Simulation summary

## LaCoGe3 (space group I4mm), (100) surface, 6.5 Å film
HSE03 results
theoretical E$_{gap}$: 0.0 eV
measured: bulk LaCoGe3 (I4mm): band gap 0 eV (a metal, no gap)

## SnCu$_2$Te$_3$ (100) surface (space group Imm2), 4.3 Å thin film
LDA results
theoretical E$_{gap}$: 0.3 eV